DFT results

PBE+D3(BJ) gives BiI (space group P63/mmc) an average volume per atom of 46.0 Å³/atom. Measurements on BiI (C2/m) find a volume of 39.78 Å³/atom (diffraction).

DFT (LDA) gives Cu2Ni (space group I4/mmm) an electronic DOS in a window of about ±0.2 eV centered on the Fermi energy of 0.663 states/eV per atom and an average electron speed at the Fermi level of 4.510 10⁵ m/s.